Simulation summary

We ran mBEEF on a sheet of WMo2S6 (Cm) (1 layer) and found that its electron affinity (EA) is 4.60 eV.
In the lab, Al2O3 (phase not stated) shows an electron affinity of 1 eV. We ran WC on a (010) slab of aluminium oxide (Al₂O₃) (P2₁/c, monoclinic) (t_film = 18.0 Å) and found that its electron affinity (EA) is 4.19 eV.
We ran r2SCAN+rVV10+SOC on an isolated sheet of HfSn₃S₄Se₄ (Cm, monoclinic) (number of layers: 1) and found that its electron affinity (EA) is 5.77 eV.
We ran DFT-PBEsol on the (100) Cs₄Cl₃Br surface (I4/mmm, tetragonal) (t_film = 7.0 Å) and found that its electron affinity (EA) is 1.14 eV.
When an isolated sheet of Sn₂S₂SeTe (Pm, monoclinic) (number of layers: 1) is calculated with r2SCAN+rVV10 (remark: doubtful), the electron affinity (EA) is 5.70 eV.
When the (010) surface of BaAg2Te2 (Pnma) (9.2 Å film) is calculated with DFT-PBEsol, the electron affinity (EA) is 3.17 eV.
When the (100) beta-NaFeO2-type magnesium tin nitride surface (t_film = 5.9 Å) is calculated with HISS, the electron affinity (EA) is 3.85 eV.
We ran DFT-PBEsol on the (010) CdHgSe₂ surface (Cm, monoclinic) (t_film = 6.5 Å) and found that its electron affinity (EA) is 4.39 eV.
We ran HISS on a sheet of ZrTi2Se6 (remark: doubtful) and found that its electron affinity (EA) is 5.05 eV.
We ran DFT-r2SCAN on the (010) surface of Ag2HgSnS3Te (Cm) (12.3 Å film) and found that its electron affinity (EA) is 5.03 eV.
When the (100) AgPb₂ClBr₄ surface (C2/m, monoclinic) (t_film = 5.9 Å) is calculated with DFT-r2SCAN, the electron affinity (EA) is 3.55 eV.
When the (010) MgPb₂SnSe₄ surface (C2/m, monoclinic) (t_film = 4.2 Å) is calculated with DFT-r2SCAN, the electron affinity (EA) is 2.94 eV.
When the (112̄0) CsScCdCl₆ surface (P312, trigonal) (t_film = 13.3 Å) is calculated with DFT-PBEsol, the electron affinity (EA) is 3.87 eV.
When the (010) Pb₃SeTe₂ surface (Pmmn, orthorhombic) (t_film = 9.5 Å) is calculated with DFT-PBEsol, the electron affinity (EA) is 3.82 eV.
We ran DFT-PBEsol on the (101) surface of Zr2N2O (I4/mmm) (11.3 Å film) and found that its electron affinity (EA) is 3.00 eV.
Experiment gives ZrSe2 (P-3m1) an electron affinity of 5.02 eV ((001) face, photoemission threshold minus known band gap). When an isolated sheet of zirconium(IV) selenide (ZrSe₂) (R3̄m, rhombohedral) (4 layers thick) is calculated with HSE06+D3, the electron affinity (EA) is 5.14 eV.
When an isolated sheet of PbMn₂Br₆ (C2/m, monoclinic) (2 layers thick) is calculated with TASK, the electron affinity (EA) is 2.81 eV.
We ran optB88-vdW on the (110) surface of SrSb2 (P21/m) (6.4 Å film) and found that its electron affinity (EA) is 4.08 eV.
We ran DFT (LDA) on an isolated sheet of SnPtSe₄ (C2/m, monoclinic) (3 layers thick) and found that its electron affinity (EA) is 5.19 eV.
We ran r2SCAN+D3(BJ)-ATM on the (101̄0) La₃BiSe₂ surface (P3̄m1, trigonal) (t_film = 7.6 Å) and found that its electron affinity (EA) is 2.94 eV.
When iodine-site tellurium (next to 2 Ca and 1 Sr) in a sheet of Sr₂CaI₆ (1/18 substitution) is calculated with DFT-PBEsol, the electron affinity (EA) is 5.22 eV.
When an isolated sheet of gallium(I) chloride (GaCl) (C2/m, monoclinic) (4 layers thick) is calculated with r2SCAN+D4, the electron affinity (EA) is 3.97 eV.
When an isolated sheet of Ge₄SSe₃ (P2₁/m, monoclinic) (number of layers: 1) is calculated with r2SCAN+rVV10 (remark: doubtful: it relaxed to a cell whose proportions differ from the given one's by over 8%), the electron affinity (EA) is 3.35 eV.
We ran DFT-HSE06 on the (100) Ge₃Si₂C surface (I4̄m2, tetragonal) (slab thickness 5.5 Å, H-passivated) and found that its electron affinity (EA) is 3.33 eV.